Calculated properties

As measured, unstrained ZrO2 (monoclinic, P21/c) has a smallest direct gap of 5.3 eV (electron energy loss spectroscopy). At the HSE06 level, orthorhombic-I ZrO<sub>2</sub> (-1.6% isotropic strain within the (001) plane) shows a computed lowest direct band-gap energy E<sub>dir</sub> of 5.540 eV.

According to evGW@r2SCAN, C<sub>7</sub>H<sub>10</sub>Se<sub>5</sub> (P1) has a computed lowest direct band-gap energy E<sub>dir</sub> of 4.043 eV.

In the lab, unstrained FeSi2 (β, Cmce) shows a smallest direct gap of 0.85 eV (298 K, optical measurements). At the GLLB-SC level, β-FeSi<sub>2</sub> (+1.5% isotropic strain within the (100) plane) shows a computed lowest direct band-gap energy E<sub>dir</sub> of 1.248 eV.

Experiment gives Ar (fcc, Fm-3m) at ambient pressure a band gap of 14.2 eV. At the B1WC level, fcc Ar (under an applied pressure of 2 GPa) shows a computed lowest direct band-gap energy E<sub>dir</sub> of 10.49 eV.

At the evGW0@r2SCAN level, Zn<sub>2</sub>CdO<sub>3</sub> (Cmc2<sub>1</sub>) shows a computed lowest direct band-gap energy E<sub>dir</sub> of 1.479 eV.

As measured, unstrained Ba2OTe (P4/nmm) has a band gap of 2.93 eV (single crystal, optical absorption edge). At the HSE06 level, Ba<sub>2</sub>OTe (P4/nmm) (-3% (001) biaxial strain, out-of-plane dimension fixed) shows a computed lowest direct band-gap energy E<sub>dir</sub> of 2.539 eV, a median optical excitation energy of 6.652 eV, a strain energy of 21.64 meV per atom and an average in-plane stress (σ<sub>xx</sub> + σ<sub>yy</sub>)/2 (tensile > 0) of -3.733 GPa.

At the HSE06 level, CdGa4Sb4S (R3m) (+1.6% uniaxial strain along [11-20]) shows a computed lowest direct band-gap energy E<sub>dir</sub> of 0.672 eV, a strain energy of 1.779 meV per atom and a σ<sub>uniaxial</sub> (tensile > 0) of 1.347 GPa.

Experimentally, unstrained AgGaSe2 (I-42d) has a band gap of 1.79 eV. According to LDA, chalcopyrite AgGaSe<sub>2</sub> (I-42d) (shear strain of +0.75% between the [110] and [001] directions) has a computed lowest direct band-gap energy E<sub>dir</sub> of 0.249 eV.

At the GW (G0W0 from r2SCAN) level, TlAlPAs (Cm) shows a computed lowest direct band-gap energy E<sub>dir</sub> of 0.855 eV.

At the HSE06+D3(BJ) level, C<sub>7</sub>H<sub>6</sub>ClNO<sub>4</sub>S (P-1) (uniaxial [001] strain of -1.5%) (remark: doubtful: the cell may not be fully relaxed) shows a computed lowest direct band-gap energy E<sub>dir</sub> of 3.641 eV.

As measured, unstrained TiO2 (brookite, Pbca) has a band gap of 3.0 eV. At the r²SCAN level, brookite TiO2 (Pbca) (+3.38% shear strain between [001] and [010]) shows a computed lowest direct band-gap energy E<sub>dir</sub> of 2.726 eV.

At the CAM-B3LYP level, C2H4FNS (P-1) (at 3 GPa) (remark: doubtful: the step to a band edge, which was taken from another method's bands, may not hold here) shows a computed lowest direct band-gap energy E<sub>dir</sub> of 7.196 eV.

According to HSE06, Li3RbS2 (C2/m) has a computed lowest direct band-gap energy E<sub>dir</sub> of 4.217 eV.

According to WC, TeSe3O (P1) (-1.5% biaxial strain in the (001) plane) has a computed lowest direct band-gap energy E<sub>dir</sub> of 1.149 eV.

Measurements on unstrained SrTaNO2 (tetragonal perovskite, I4/mcm) find a band gap of 2.1 eV (powder, diffuse reflectance). According to r²SCAN, SrTaNO<sub>2</sub> (Ima2) (-1.5% isotropic strain within the (001) plane) has a computed lowest direct band-gap energy E<sub>dir</sub> of 1.298 eV.

At the PBEsol level, FeSbTe (P21/c) shows a computed lowest direct band-gap energy E<sub>dir</sub> of 0.438 eV.

At the rVV10 level, C<sub>10</sub>H<sub>2</sub>F<sub>4</sub>O<sub>2</sub>S (P-1) shows a computed lowest direct band-gap energy E<sub>dir</sub> of 2.783 eV.

At the HSE06 level, Li4SnSiS6 (P1) (+3% uniaxial strain along [100]) shows a computed lowest direct band-gap energy E<sub>dir</sub> of 3.571 eV, a median optical excitation energy of 7.916 eV, a strain energy of 2.836 meV per atom and a σ<sub>uniaxial</sub> (tensile > 0) of 1.555 GPa.

According to r2SCAN+rVV10, Rb2SrSn2S4 (C2/m) (+1% biaxial strain in the (001) plane) has a computed lowest direct band-gap energy E<sub>dir</sub> of 1.175 eV.

At the SCAN0 level, Pb<sub>2</sub>AlBiO<sub>6</sub> (Fm-3m) shows a computed lowest direct band-gap energy E<sub>dir</sub> of 2.840 eV.

According to HSE06, Cu<sub>2</sub>SrSnSe<sub>4</sub> (I-42m) has a computed lowest direct band-gap energy E<sub>dir</sub> of 1.657 eV.

According to r2SCAN+D3(BJ), Sr<sub>2</sub>CaBr<sub>6</sub> (C2/m) (uniaxial [001] strain of -0.75%) has a computed lowest direct band-gap energy E<sub>dir</sub> of 4.919 eV.

Experiment gives unstrained Nb2O5 (orthorhombic, Pbam) a band gap of 3.5 eV. According to HSE06, N-Nb2O5 (C2/m) (-1% biaxial strain in the (001) plane) has a computed lowest direct band-gap energy E<sub>dir</sub> of 3.666 eV, a strain energy of 3.766 meV per atom and an average in-plane stress (σ<sub>xx</sub> + σ<sub>yy</sub>)/2 (tensile > 0) of -4.344 GPa.

At the HSE12 level, ScYSe3 (P21/m) (on the lattice of ScBiSe3) shows a computed lowest direct band-gap energy E<sub>dir</sub> of 2.178 eV.

According to r²SCAN, Ag<sub>2</sub>CdSiSe<sub>2</sub>Te<sub>2</sub> (Fmm2) (-1% isotropic strain within the (001) plane) has a computed lowest direct band-gap energy E<sub>dir</sub> of 0.556 eV.

According to M05, AuAlSe<sub>2</sub> (I-42d) has a computed lowest direct band-gap energy E<sub>dir</sub> of 2.398 eV.

When unstrained CuSbS2 (orthorhombic chalcostibite, Pnma) is measured, the smallest direct gap is 1.41 eV (powder, UV-VIS-NIR diffuse reflectance). According to M06-2X, chalcostibite CuSbS<sub>2</sub> (uniaxial [010] strain of -3.6%) has a computed lowest direct band-gap energy E<sub>dir</sub> of 4.478 eV.

According to evGW0@r2SCAN, Pb<sub>3</sub>SnSeTe<sub>2</sub>S (Pmm2) (-0.8% isotropic strain within the (001) plane) (remark: doubtful: the cells may differ in a second way, such as a distortion that only some of them made, so their differences needn't come from the stated change) has a computed lowest direct band-gap energy E<sub>dir</sub> of 0.311 eV.

According to DSH, CBrN (I4mm) has a computed lowest direct band-gap energy E<sub>dir</sub> of 9.016 eV.

According to r²SCAN, Al<sub>2</sub>SnI<sub>6</sub> (R3) (at the lattice parameters of Ga<sub>2</sub>SnI<sub>6</sub>) has a computed lowest direct band-gap energy E<sub>dir</sub> of 2.550 eV.

According to r2SCANh, ZnGaAsS (R3m) (+1.6% isotropic strain within the (0001) plane) has a computed lowest direct band-gap energy E<sub>dir</sub> of 1.874 eV.

According to LC-ωPBE, Au2MoO4 (Fd-3m) has a computed lowest direct band-gap energy E<sub>dir</sub> of 7.391 eV.